formula; space group; system; functional; remark; result; experimental value
orthorhombic Si4CN3; Cmmm; -; MS0; -; density of states within about 0.2 eV of the Fermi energy 0.234 states/eV per atom; -
YSc2InN; P4/mmm; -; DFT-PBEsol; -; bulk modulus K 106 GPa; -
Ag8Ga; I4/mmm; -; HSEsol; -; volume per atom 16.7 Å³/atom; -
tetragonal Na3AlF6; I4/mmm; under 20 GPa pressure; DFT (r2SCAN); -; CBM effective mass 0.60 m₀; -
Sr2CuFeO3S; P4/nmm; -; DFT-PBEsol; doubtful: a reported test of magnetic order or of stability may not show what is said of it; net magnetization 0.53 μB per atom; -
MnSi; P213; on the lattice of WSi; DFT (r2SCAN); -; bulk modulus K 26 GPa; -
rhombohedral CH6BF4N3; R3m; under 1 GPa pressure; rVV10; -; lowest optical-branch frequency at the BZ center (negative for an imaginary mode) 62.23 cm-1; -
GeTe5; Cmcm; -; rVV10; -; enthalpy of formation 0.16 eV per atom; -
orthorhombic CdAg3; Cmcm; -; r²SCAN+D3(BJ); doubtful: it includes the strain energy of another functional's geometry; enthalpy of formation -0.03 eV per atom; -
Ca3Zn3Cd; Imm2; -; DFT-PBEsol; -; enthalpy of formation -0.23 eV per atom; -
tetragonal BeMn3Te4; P-4m2; -; DFT (r2SCAN); not the ground state; enthalpy of formation -0.50 eV per atom; -
triclinic Ir2AlInO8; P-1; -; DFT (r2SCAN); -; volume per atom 10.8 Å³/atom; -
orthorhombic Sn2C5Si; Pmm2; -; PET-OMat-S (machine-learned potential); without LO-TO splitting; ω_max(Γ) 1181 cm-1; -
orthorhombic SnO2; Pbca; -; DFT (r2SCAN); -; volume per atom 12.7 Å³/atom; SnO2 (P42/mnm): volume = 11.91 Å³/atom (diffraction)
monoclinic ordered Ti3Te0.5S0.5; Pm; -; DFT-PBEsol; -; enthalpy of formation -0.63 eV per atom; -
rhombohedral BeCd6Te7; R3; -; PET-OMAD-S (machine-learned potential); -; bulk modulus K 42 GPa; -